DFT results

Bi1 In3 Te4 [#139] | PET-OMat-S (machine-learned potential) (remark: without LO-TO splitting) | top zone-centre optical mode 94 1/cm
Al1 Co1 Ru1 Zr1 [#216] | PET-OMat-S (machine-learned potential) (remark: without LO-TO splitting) | top zone-centre optical mode 285 1/cm
K1 Li1 Te1 [#194] | rev-vdW-DF2 (remark: without LO-TO splitting) | top zone-centre optical mode 341 1/cm
CaLa3 [P-6m2] | PBEsol (remark: without LO-TO splitting) | top zone-centre optical mode 126 1/cm
ZnO [F-43m], +2.4% uniaxial strain along [001], other dimensions held | r2SCAN (remark: without LO-TO splitting) | top zone-centre optical mode 379 1/cm; vs expt.: ZnO (P63mc): highest zone-centre phonon = 552 cm⁻¹ (the silent B1 mode, at 10 K, by inelastic neutron scattering, on a single crystal)
S1 Se1 W1 [#160], (0001) plane strained biaxially by +1.5%, remaining dimensions unchanged | r2SCAN+D3(BJ) (remark: without LO-TO splitting) | top zone-centre optical mode 417 1/cm; vs expt.: S1 Se1 W1 (Janus 2H-type monolayer, P3m1): highest zone-centre phonon = 420 cm⁻¹ (monolayer, 298 K, Raman)
Bi3 P1 S2 [#71] | r2SCAN (remark: without LO-TO splitting) | top zone-centre optical mode 213 1/cm
PbCd2S3 [Imm2], +3% uniaxial strain along [001] | r2SCAN (remark: without LO-TO splitting) | top zone-centre optical mode 286 1/cm
B1 Cl1 Se1 [#38], +1% [010] uniaxial strain | rVV10 (remark: without LO-TO splitting) | top zone-centre optical mode 944 1/cm
NbS [P-6m2] | PBEsol (remark: without LO-TO splitting) | top zone-centre optical mode 375 1/cm
Ba1 Mg1 O1 Pb2 [#123] | PBEsol (remark: without LO-TO splitting) | top zone-centre optical mode 323 1/cm
Zr2PdCu2 [I4/mmm] | PBEsol (remark: without LO-TO splitting) | top zone-centre optical mode 209 1/cm
As1 Na1 Se2 [#166] | LDA (remark: without LO-TO splitting) | top zone-centre optical mode 232 1/cm
CaNi2Ga [P63/mmc] | PET-OMat-S (machine-learned potential) (remark: without LO-TO splitting) | top zone-centre optical mode 261 1/cm
yttrium indate (YInO3) [#33], same cell size and shape as BiInO3 | PBEsol (remark: without LO-TO splitting) | top zone-centre optical mode 507 1/cm; vs expt.: unstrained YInO3 (P63cm): highest zone-centre phonon = 611 cm⁻¹ (powder, 295 K, Raman)
Ag2 Al1 Cu1 [#44] | PET-OMat-S (machine-learned potential) (remark: without LO-TO splitting) | top zone-centre optical mode 251 1/cm